{"compound": "Zn5S2SeTe2", "space_group": "Cm, monoclinic", "system": "neutral vacancy on the Te sublattice (V(Te)) (site 2 of 2), 30 atoms/cell", "method": "HSE06 hybrid DFT", "calculated largest energy gap near the Fermi level [eV]": 2.160, "calculated ε(lowest unoccupied) − ε(highest occupied) [eV]": 2.160}
{"compound": "wurtzite gallium monophosphide", "space_group": "P6_3mc, hexagonal", "system": "substitutional Bi on the Ga site (Bi(Ga)), dopant: Bi, 12.5%", "method": "HSE06 hybrid DFT", "calculated largest energy gap near the Fermi level [eV]": 0.649, "calculated ε(lowest unoccupied) − ε(highest occupied) [eV]": 0.649, "measured": "GaP (P63mc): band gap = 2.19 eV (nanostructure, film, 10 K, photoluminescence excitation)"}
{"compound": "Zn3Cd5Se6Te2", "space_group": "R3m, rhombohedral", "system": "neutral Te self-interstitial (Te(i)), 48 atoms/cell", "method": "r2SCAN meta-GGA", "calculated largest energy gap near the Fermi level [eV]": 0.337, "calculated ε(lowest unoccupied) − ε(highest occupied) [eV]": 0.337}
{"compound": "post-perovskite MgGeO3", "space_group": "Cmcm", "system": "Si substituting for Mg, 1 in 6", "method": "DFT (PBEsol)", "calculated largest energy gap near the Fermi level [eV]": 1.630, "calculated ε(lowest unoccupied) − ε(highest occupied) [eV]": 0.686, "measured": "undoped MgGeO3 (Pbca): optical gap = 5.68 eV (polycrystal, 295 K, diffuse reflectance)"}
{"compound": "Sn8Ge2S9Se", "space_group": "P1, triclinic", "method": "HSE06 hybrid DFT", "remark": "doubtful: the k-points may have missed a band edge, or a crossing of bands", "calculated largest energy gap near the Fermi level [eV]": 0.215, "calculated ε(lowest unoccupied) − ε(highest occupied) [eV]": 0.215}
{"compound": "Cs3NaPb4", "space_group": "P21/m", "method": "BEEF-vdW", "calculated largest energy gap near the Fermi level [eV]": 0.668, "calculated ε(lowest unoccupied) − ε(highest occupied) [eV]": 0.668}
{"compound": "Mg3ZnO4", "space_group": "Imm2", "method": "DD-r2SCANH", "calculated largest energy gap near the Fermi level [eV]": 5.949, "calculated ε(lowest unoccupied) − ε(highest occupied) [eV]": 5.949}
{"compound": "Na2TaBiO6", "space_group": "R3", "method": "HSE06 hybrid DFT", "calculated largest energy gap near the Fermi level [eV]": 2.747, "calculated ε(lowest unoccupied) − ε(highest occupied) [eV]": 2.747}